Simulation summary

* SnBrCl (P4/nmm): SevenNet-l3i5 (machine-learned potential) volume per atom 30.5 Å3/atom
* CuMo (P4/mmm): SevenNet-0 (machine-learned potential) volume per atom 13.8 Å3/atom
* Ga₇As₆Sb (I4̄m2), biaxially strained by -0.8% in the (001) plane: PET-OMat-S (machine-learned potential) elastic strain energy 0.958 meV per atom, average of the two in-plane principal stresses (tension taken as positive) -0.785 GPa
* BaMnSb₂ (I4̄m2), at 8 GPa: MACE-MPA-0 (machine-learned potential) volume per atom 26.3 Å3/atom [experimental value: BaMnSb2 (I4/mmm) at ambient pressure: volume 31.22 Å³/atom (diffraction)]
* Cs₄Rb₂Mn₂O₅ (C2/m): r²SCAN total magnetic moment per atom 0.00 Bohr magnetons per atom
* CdI2-type SnSe₂, uniaxial strain ε = +0.75% along [112̄0]: PBE+D3(BJ) average strain perpendicular to the loading direction -0.220 %
* HfSi₂N₄ (Pm), uniaxial strain ε = -3% along [010]: DFT-LDA longest Si–neighbour distance in the first coordination sphere 1.825 Å, average strain perpendicular to the loading direction 0.635 %
* PbSnP2 (R3m): DFT-LDA enthalpy of formation 0.16 eV atom⁻¹
* Ti (P6/mmm), +1% biaxial strain in the (10-10) plane: r²SCAN D(E) averaged from about 0.2 eV below to about 0.2 eV above EF 0.808 states/eV per atom, elastic strain energy 2.684 meV per atom, average of the two in-plane principal stresses (tension taken as positive) 2.415 GPa
* HfSnO₄ (I4₁/a), at 8 GPa: r²SCAN volume per atom 10.8 Å3/atom
* cohenite (Fe₃C): WC D(E) averaged from about 0.4 eV below to about 0.4 eV above EF 0.841 states/eV per atom, spin polarization P close to the Fermi level -27.18 %, largest local spin magnetic moment μ_spin 2.044 Bohr magnetons
* Eu₃FeO (Pm3̄m), biaxially strained by -2% in the (110) plane: PET-OMat-S (machine-learned potential) elastic strain energy 5.479 meV per atom, average of the two in-plane principal stresses (tension taken as positive) -1.678 GPa
* WMoS4, sheet, +1.5% uniaxial strain in its plane, at right angles to a shortest lattice vector, other dimensions held: GGA-PBEsol (remark: doubtful) hole effective mass (harmonic mean over directions) 0.477 m₀
* Zn₂Ge₂AsP₃ (C2), at 3 GPa: r²SCAN electron effective mass m* 0.37 m₀
* InAlN2 (Cm): r²SCAN enthalpy of formation -0.82 eV atom⁻¹
* GeSiO4 (Cmmm): PET-OMat-S (machine-learned potential) bulk elastic modulus 230 GPa